Calculated properties

crystal; space group; system; theory; remark; result; lab value
orthorhombic Fe3Co3Pt2; #47; ε_[100] = +1.5%, uniaxial; MACE-MPA-0 (machine-learned potential); -; volume 12.8 Å³/atom; -
In2AsAlN4; I-4; -; HSE06; -; calculated band gap 0.91 eV; -
rhombohedral MoCoAl10; #148; -; EAM (force field); doubtful: it relaxed to a cell whose proportions differ from the given one's by over 8%; "shear modulus (Hill average) 28.39 GPa; Young's modulus (Hill average) 75.83 GPa; elastic constant C11 131.1 GPa; elastic constant C12 64.96 GPa; elastic constant C13 48.80 GPa; elastic constant C33 110.6 GPa"; -
monoclinic V3Se4; #12; under biaxial strain of +2% in the (001) plane, other dimensions fixed; GGA-PBE; -; net magnetic moment 0.29 μB/atom; -
tetragonal CdZn4Se5; #119; -; LDA; -; formation energy -0.63 eV/atom; -
B2 CoTi; -; -; RPBE; -; "mean Fermi velocity 3.536 10⁵ m/s; shear modulus (Hill average) 68.34 GPa; Young's modulus (Hill average) 178.4 GPa; elastic constant C11 246.5 GPa; elastic constant C12 105.8 GPa; elastic constant C44 67.03 GPa"; shear modulus = 54 GPa, Young's modulus = 143 GPa, C11 = 203 GPa (rectangular parallelepiped resonance), C12 = 129 GPa (rectangular parallelepiped resonance), C44 = 68 GPa (rectangular parallelepiped resonance)
Mo2SeTe3; P-6m2; -3% biaxial strain in the (0001) plane; r²SCAN; -; calculated band gap 0.23 eV; -
CsCl-type ZrRu; -; at 4 GPa; GGA-PBEsol; -; "density of states within about 0.2 eV of the Fermi level 0.296 states/eV per atom; melting point 2495 K"; ZrRu (Pm-3m) at ambient pressure: melting point = 2403 K
monoclinic BaHfGe2Cl; #9; -; r²SCAN; -; volume 26.5 Å³/atom; -
rhombohedral GaAl6N7; #160; at 20 GPa; r²SCAN; -; mean electron effective mass 0.38 m_e; -
trigonal RuCoNi; #156; biaxially strained by +1% in the (0001) plane; GGA-PBEsol; -; "density of states within about 0.2 eV of the Fermi level 1.456 states/eV per atom; mean Fermi velocity 2.946 10⁵ m/s; spin polarisation near the Fermi level -19.53 %; largest spin moment on one atom 1.357 μB; energy relative to the unstrained cell 3.874 meV/atom; mean in-plane stress, positive in tension 5.458 GPa"; -
Sc7InN8; C2/m; +0.75% uniaxial strain along [010]; GGA-PBE; -; volume 11.8 Å³/atom; -